crystal & symmetry & case & method & remark & result & expt. \\
\hline
orthorhombic ordered W₀.₇₅Mo₀.₂₅S₂ & Imm2, #44 & -1% biaxial strain in the (010) plane & LDA & - & computed bandgap 0.9 eV & W0.75Mo0.25S2 (alloy, P63/mmc): band gap = 2.27 eV (1 layer, 300 K, scanning tunnelling spectroscopy) \\
CuAs2PtO6 & R3 & - & PBEsol+DMFT & - & computed bandgap 1.9 eV & - \\
orthorhombic copper antimony ditelluride (CuSbTe₂) & Cmmm, #65 & - & r2SCAN & - & atomic volume 25 Å^3/atom & - \\
trigonal Ti₃TaTl₂C₂ & P3m1, #156 & - & r2SCAN & - & cell length a 3.160 Å; length of lattice vector c 14.21 Å; density 10.23 g/cm3; ⟨d_NN⟩ 2.359 Å; minimum distance from C to its nearest neighbors 2.126 Å; longest C–neighbour distance in the first coordination sphere 2.190 Å & - \\
monoclinic RbCoSe₂ & C2/c, #15 & - & r2SCAN & doubtful: it includes the strain energy of another functional's geometry & formation energy from the elements -0.7 eV/atom & - \\
CsCl-type SrTe & Pm-3m & - & M06-SX & - & computed bandgap 1.1 eV & SrTe (Fm-3m): smallest direct gap = 3.6 eV (optical spectroscopy) \\
cubic UPb & Pm3̄m, #221 & - & SevenNet-l3i5 (machine-learned potential) & without LO-TO splitting & highest-frequency Γ mode without LO–TO splitting 94 cm^-1 & - \\
rhombohedral Ga₆AlAsSb₆ & R3m, #160 & - & r2SCAN & - & formation energy from the elements -0.2 eV/atom & - \\
cubic Sn₃CdS₄ & Pm3̄m, #221 & on the lattice of Sn3ZnS4 & LDA & - & Poisson's ratio ν_H in the Hill approximation 0.317; longitudinal sound velocity v_l (polycrystalline) 4.643 km s⁻¹; transverse elastic wave velocity in the polycrystal 2.404 km s⁻¹; elastic-constant Debye temperature T_D 289.3 K & - \\
Zr2Rh2GaAl & P-6m2 & - & r2SCAN & - & density 8.118 g/cm3; ⟨d_NN⟩ 2.663 Å; cell length a 4.490 Å; length of lattice vector c 5.682 Å; average of the 14 shortest interatomic distances from the Zr site 2.940 Å & - \\
In2GaAlN4 & Amm2 & -1% uniaxial strain along [100] & PET-OMat-S+D3(BJ) (machine-learned potential) & - & atomic volume 13 Å^3/atom & - \\
CrCo8 & I4/mmm & +1.6% uniaxial strain along [100] & PBEsol+DMFT & - & long-time d-shell moment in the paramagnet (maximum over sites) 0.495 μB; largest instantaneous d-shell moment m_inst 2.119 μB; quasiparticle mass enhancement 1/Z 1.846 & - \\
tetragonal Co₉ZnGa₂ & P4/mmm, #123 & at 8 GPa & PBEsol & - & magnetization M 1.0 μB/atom & - \\
tetragonal La₂Ni₄InSi₃ & P4̄m2, #115 & - & SevenNet-l3i5 (machine-learned potential) & - & formation energy from the elements -0.7 eV/atom & - \\
rhombohedral TaTiCo₃Cu & R3m, #160 & +2.4% uniaxial strain along [0001], other dimensions held & HSE06 & - & computed bandgap 0.0 eV & - \\
rhombohedral InNiF₆ & R3̄, #148 & spins alternating (0001) planes & HSE06 & - & largest atomic spin magnetic moment 0.877 μB & - \\
ZnAsP & I212121 & - & PET-OMat-S (machine-learned potential) & - & G_Hill 28.60 GPa; Young's modulus E in the Hill approximation 71.57 GPa; Poisson's ratio ν_H in the Hill approximation 0.251; longitudinal sound velocity v_l (polycrystalline) 4.321 km s⁻¹; transverse elastic wave velocity in the polycrystal 2.490 km s⁻¹; elastic-constant Debye temperature T_D 300.5 K & - \\
monoclinic Sr₂BiSbO₄BrCl & Pm, #6 & at 8 GPa & HSE06 & - & computed E_g (direct) 4.785 eV & - \\
rhombohedral chromium(III) selenide & R3̄, #148 & - & r2SCAN & - & magnetization M 1.2 μB/atom & - \\
tetragonal V₂CrCu & P4/mmm, #123 & - & PBEsol & - & lowest Γ-point phonon frequency excluding acoustic modes (imaginary reported as negative) 140.9 cm^-1 & - \\
LuZn2 & P6/mmm & - & HSE06 & - & formation energy from the elements -0.4 eV/atom & - \\
tetragonal CaB₂Se₄ & I4/m, #87 & - & PET-OMAD-S (machine-learned potential) & - & lowest Γ-point phonon frequency excluding acoustic modes (imaginary reported as negative) -100.7 cm^-1 & - \\
rhombohedral KInF₃ & R3, #146 & - & r2SCAN0 & - & computed bandgap 5.4 eV & - \\
ZrTiSe2S2 & P2/m & +1.5% biaxial strain in the (100) plane, other dimensions held & HSE06+D3 & - & computed bandgap 0.9 eV & - \\